Calculated properties

Q: What does r2SCAN meta-GGA give for FrK2NbO4 (I-42m) (+1.5% shear, axes [110] and [001])?
A: The harmonic mean of the directional hole effective masses is 2.901 m0, the strain energy per atom is 0.162 meV atom⁻¹ and the σ_shear is 0.164 GPa.

Task: estimate the DFT-LDA result for CoPtNiSi3 (Pmm2) (remark: doubtful: it includes the strain energy of another functional's geometry).
Answer: heat of formation -0.42 eV/atom

Task: estimate the DFT (PBEsol) result for PtAu2Fe4 (Cmmm).
Answer: average volume per atom 13.9 A^3/atom

Task: estimate the r2SCAN meta-GGA result for tetragonal WO3 (P4/nmm) (+4.5% shear, axes [100] and [001]) (remark: doubtful).
Answer: harmonic mean of the directional hole effective masses 1.615 m0

Task: estimate the PET-OMat-S (machine-learned potential) result for Ca6SnSiO2 (Fm-3m).
Answer: average volume per atom 22.0 A^3/atom

Q: What does WC give for La5As4Bi (I4/mmm)?
A: The average DOS within approximately ±0.2 eV of the Fermi level is 0.092 states/eV per atom.

Q: What does HSE06 hybrid DFT give for NaCdCl3 (R-3) (on the lattice of NaCdBr3)?
A: The calculated direct band gap is 4.883 eV.

Q: What does Stillinger-Weber (force field) give for Cd4S3Se (Pm)?
A: The average volume per atom is 25.5 A^3/atom.

Q: What does BEEF-vdW give for ScPd2Ni (P4/mmm) (ferromagnetic (110) planes stacked antiferromagnetically)?
A: The average DOS within approximately ±0.4 eV of the Fermi level is 0.886 states/eV per atom and the maximum atom-resolved spin moment is 0.000 μB.

Task: estimate the vdW-DF result for SnSiO4 (P321) (remark: doubtful: it includes the strain energy of another functional's geometry).
Answer: heat of formation -1.91 eV/atom

Q: What does MACE-MPA-0 (machine-learned potential) give for Ba2Mg4CoPt (Amm2) (Amm2 order with 67% unlike pairs)?
A: The average volume per atom is 26.9 A^3/atom.

Q: What does WC give for V2Cu (Fmmm) ((001) in-plane biaxial strain of +1.6%)?
A: The average volume per atom is 12.7 A^3/atom.

Task: estimate the AM05 result for ZnSnO3 (I4/mcm) (remark: doubtful).
Answer: harmonic mean of the directional hole effective masses 1.909 m0

Task: estimate the r2SCAN meta-GGA result for SrCa2Cr3Ni3P6 (F222).
Answer: average volume per atom 16.4 A^3/atom

Task: estimate the r2SCAN meta-GGA result for SnGeO4 (I41/amd).
Answer: average electron effective mass 0.20 m0

Q: What does HSE06 hybrid DFT give for CdPbCl6 (R-3)?
A: The density ρ is 4.136 g/cc, the average nearest-neighbor distance ⟨d_NN⟩ is 2.558 angstrom, the length of lattice vector a is 6.470 angstrom, the c-axis lattice parameter is 17.69 angstrom and the mean bond length between the Pb site and its 6 nearest neighbours is 2.544 angstrom.

Measurements on Tl3AsSe3 (R3m) find a band gap of 1.3 eV.
Task: estimate the WC result for Tl3AsSe3 (R3m).
Answer: calculated VBM–CBM gap 0.29 eV

Q: What does PET-OMat-S (machine-learned potential) give for Zr4RuCo (I422)?
A: The bulk modulus B_0 is 118 GPa.

Task: estimate the HSE06 hybrid DFT result for Ti3MoAl2 (P-3m1) (-1.5% uniaxial deformation along [0001]) (remark: doubtful: the average over energy may be far from the value at the Fermi level itself, and can even change the other way).
Answer: average DOS within approximately ±0.2 eV of the Fermi level 0.218 states/eV per atom

Task: estimate the r2SCAN meta-GGA result for CoFePdNi (P2/m) (remark: doubtful: the cell isn't fully relaxed).
Answer: heat of formation -0.03 eV/atom

Q: What does r2SCAN meta-GGA give for PdAuCu3 (C2/c)?
A: The minimum first-shell distance around Cu is 2.556 angstrom and the distance from Cu to its farthest first-shell neighbor is 2.820 angstrom.

Q: What does DFT (PBEsol) give for CaMgCo2Si2 (P-3m1)?
A: The heat of formation is -0.46 eV/atom.

When BiNbO4 (Pnna) is measured, the optical gap is 3.08 eV (at an unstated temperature, by diffuse reflectance, on a polycrystal).
Q: What does LMBJ give for BiNbO4 (P2/c)?
A: The calculated VBM–CBM gap is 2.83 eV.

Q: What does DFT (PBEsol) give for Sr4ZnO5 (I4/m)?
A: The density ρ is 5.319 g/cc, the average nearest-neighbor distance ⟨d_NN⟩ is 2.361 angstrom, the length of lattice vector a is 7.824 angstrom, the c-axis lattice parameter is 5.058 angstrom and the mean bond length between the Zn site and its 6 nearest neighbours is 2.369 angstrom.

Task: estimate the DFT (PBEsol) result for C14H18Br2At2N2 (P-1) (-1.5% uniaxial deformation along [100]) (remark: doubtful: the cell isn't fully relaxed).
Answer: average volume per atom 13.2 A^3/atom

Q: What does PET-OMat-S (machine-learned potential) give for Au3NbS3Se (R3m) (remark: without LO-TO splitting)?
A: The highest-frequency Γ mode without LO–TO splitting is 366 cm⁻¹.

Q: What does WC give for Pb2ZrSnO6 (Pmm2) (remark: doubtful)?
A: The harmonic mean of the directional hole effective masses is 1.754 m0.

Task: estimate the r2SCAN-L result for AuAl8 (I4/mmm) ((100) in-plane biaxial strain of +1.5%, no out-of-plane cell relaxation).
Answer: calculated VBM–CBM gap 0.00 eV

Task: estimate the HSE12 result for MgHf5 (P-62m) (with the lattice vectors of MgAg5).
Answer: average DOS within approximately ±0.2 eV of the Fermi level 0.354 states/eV per atom

Task: estimate the DFT (PBEsol) result for VCuAl (P4/nmm) (-1% biaxial strain in the (100) plane).
Answer: average DOS within approximately ±0.2 eV of the Fermi level 0.548 states/eV per atom, strain energy per atom 1.959 meV atom⁻¹ and average in-plane stress (tensile positive) -2.175 GPa

Task: estimate the HSE06+D3 result for Bi5SbS4Te5 (P3m1) ((0001) in-plane biaxial strain of +2%, no out-of-plane cell relaxation).
Answer: calculated VBM–CBM gap 0.55 eV

Task: estimate the r2SCAN meta-GGA result for GaTeS (P2_1/c).
Answer: heat of formation -0.45 eV/atom